We ran HSE06+D3 on half-Heusler ScPtSb and found that its volume is 20.2 Å³ per atom.

We ran Boltzmann equation in PET-MAD, on a structure that the potential relaxed and DFT didn't on Ba₂Ge (Pnma) (temperature: 300) and found that its MLIP-BTE ⟨κ_lat⟩ at 300 K is 0.73 W/(m·K), its lattice thermal conductivity along the most conductive direction at 300 K from the Boltzmann transport equation with a machine-learned potential is 0.75 W/(m·K), its min. principal κL (300 K, BTE, MLIP) is 0.71 W/(m·K), its κL,max/κL,min at 300 K (MLIP, BTE) is 1.05, its average lattice thermal conductivity without isotope scattering at 300 K from the Boltzmann transport equation with a machine-learned interatomic potential is 0.73 W/(m·K) and its average phonon broadening relative to mode frequency at 300 K from the BTE with a machine-learning force field is 4.2 %.

We ran the Bethe-Salpeter equation (on r2SCAN's bands) on tetragonal barium metatitanate (P4mm) and found that its S1 exciton binding energy (BSE) is 0.302 eV, its energy of the first bright exciton relative to the lowest singlet exciton is 0.000 meV, its total oscillator strength of the first bright excitonic transition is 1.71 per nm³ and its singlet–triplet exchange splitting of the lowest exciton is 20.8 meV.

When lithium aluminium oxide (I4₁/amd) is calculated with HSE06 hybrid DFT, the calculated smallest direct gap is 8.37 eV, the density is 3.54 g/cc and the formation energy with respect to competing phases is 35 meV atom⁻¹. Experiment gives LiAlO2 (I41/amd) a density of 3.51 g/cm³ (δ).

When monoclinic potassium chlorate(V) is calculated with HSE06 hybrid DFT, the formation enthalpy is -0.69 eV/atom. Measurements on KClO3 (P21/m) find a formation enthalpy of -397.73 kJ/mol (298.15 K).

When CsScTi₂O₆ (Imm2) is calculated with r2SCAN meta-GGA, the formation enthalpy is -3.26 eV/atom.

When RhPdBe₂ (Cmcm) is calculated with r2SCAN meta-GGA, the formation enthalpy is -0.67 eV/atom.

When Sr₂SnB₆S₁₂ (Cc) is calculated with GLLB-SC, the calculated GLLB-SC direct–fundamental gap difference is 0.00 eV.

We ran r2SCAN meta-GGA on AgAl (P2₁3) and found that its net spin moment is 0.00 μB per atom.

When La2O2Se (P-3m1) is calculated with a symmetry test for piezoelectricity, the highest thin-film figure of merit for energy harvesting (e31,f²/ε) is 0.0 GPa, the hydrostatic piezoelectric coefficient dh is 0.0 pC/N, the highest piezoelectric charge constant in shear is 0.0 pC/N and the max. thickness-shear k² is 0.0 %.

When CaYBe₄Si₄ (P4/mmm) is calculated with r2SCAN meta-GGA, the lowest Γ-point optical vibrational wavenumber is -56 cm⁻¹ and the highest Γ-point phonon frequency without LO–TO splitting is 512 cm⁻¹.

When AuCu3-type YTl₃ is calculated with DFT (PBEsol), the ρ(300 K) is 16.0 uOhm cm.

When Ir₄PtBe₇ (P4/mmm) is calculated with r2SCAN+rVV10, from the Fermi surface, the mean plasma frequency is 6.52 eV.

We ran r2SCAN+rVV10 on LiAgTe₂ (Pnma) and found that its volume is 25.8 Å³ per atom.

We ran HSE06 hybrid DFT on scandium trichloride (R3̄) and found that its calculated smallest direct gap is 5.36 eV.

We ran r2SCAN meta-GGA on cubic perovskite calcium metastannate and found that its volume is 13.0 Å³ per atom. When it is measured, the volume is 10.97 Å³/atom (diffraction).

We ran HSE06 hybrid DFT on KNbSiO5 (Imm2) and found that its calculated band-gap energy is 4.07 eV.

When KNa₂Ni₂N₂ (Immm) is calculated with r2SCAN+rVV10, the density is 3.14 g/cc, the formation energy with respect to competing phases is 45 meV atom⁻¹, the cohesive energy is 3.39 eV/atom and the total density of states (TDOS) at EF is 0.27 per eV per atom.

When antimony sesquioxide (R32) is calculated with r2SCAN meta-GGA, the volume is 22.4 Å³ per atom. Experiment gives Sb2O3 (Fd-3m) a volume of 17.34 Å³/atom (diffraction).

We ran DFT (PBEsol) on ErCuP₂ (Pnma) and found that its fully quasi-harmonic average linear thermal expansivity at 300 K using the PBEsol functional is 11.7 ppm/°C and its fraction of the positive thermal expansion canceled by negative-Grüneisen modes at 300 K (PBEsol) is 0.0 %.

We ran r2SCAN+rVV10 on K2PtAs2 (Cmmm) and found that its volume is 27.0 Å³ per atom.

When Bi₄SnTe₇ (P3̄m1) is calculated with rev-vdW-DF2, the ferroelectric double-well depth is 0.0 meV atom⁻¹ and the polarisation reversal barrier is 0.0 meV atom⁻¹.

We ran r2SCAN+rVV10 on Hf₃Te₂ (I4/mmm) and found that its calculated band-gap energy is 0.00 eV.

We ran r2SCAN meta-GGA on rubidium orthophosphate (P2₁3) and found that its volume is 18.7 Å³ per atom.